Computed values

compound & theory & result & measured \\
\hline
2H-tungsten diselenide & PBE+D3(BJ) & volume 20 Å³ per atom & volume 20.26 Å³/atom (diffraction) \\
epsilon-nickel nitride & r2SCAN+rVV10 & density of states within about 0.2 eV of the Fermi level 0.555 states/eV per atom & - \\